First-principles data

Task: estimate the r2SCAN result for Heusler SnHgBa<sub>2</sub>.
Answer: volume 37.6 Å³ per atom

Task: estimate the r2SCAN result for CuLaF<sub>6</sub> (R-3).
Answer: volume 14.4 Å³ per atom

Task: estimate the r2SCAN+rVV10 result for NaHgUBr6 (P-31c).
Answer: volume 35.5 Å³ per atom

Q: What does r2SCAN give for ScLa<sub>2</sub>Ge<sub>2</sub> (Immm)?
A: The volume is 26.6 Å³ per atom.

Q: What does r2SCAN give for Y4W2Si3C3 (C2/c)?
A: The volume is 16.7 Å³ per atom.

Q: What does r2SCAN+rVV10 give for ordered Rb<sub>0.5</sub>Li<sub>0.5</sub>SrI<sub>3</sub> (R3)?
A: The volume is 43.7 Å³ per atom.

Q: What does r2SCAN give for Cu<sub>5</sub>Si (Cmmm)?
A: The volume is 11.6 Å³ per atom.

Q: What does r2SCAN give for CoS2 (Pnma)?
A: The volume is 14.6 Å³ per atom.
Measurements on CoS2 (Pa-3) find a volume of 14.16 Å³/atom (295 K, diffraction).

Task: estimate the r2SCAN result for LiS<sub>2</sub> (P2<sub>1</sub>/c).
Answer: volume 18.7 Å³ per atom

Q: What does r2SCAN+rVV10 give for BaLi<sub>2</sub>Cs<sub>2</sub>Br<sub>6</sub> (C2/m)?
A: The volume is 38.6 Å³ per atom.

Task: estimate the r2SCAN result for LaRuZn (P21/c).
Answer: volume 21.2 Å³ per atom

Q: What does r2SCAN give for GaIr<sub>2</sub>Co<sub>2</sub>Mn<sub>2</sub>Si (P-4m2)?
A: The volume is 12.6 Å³ per atom.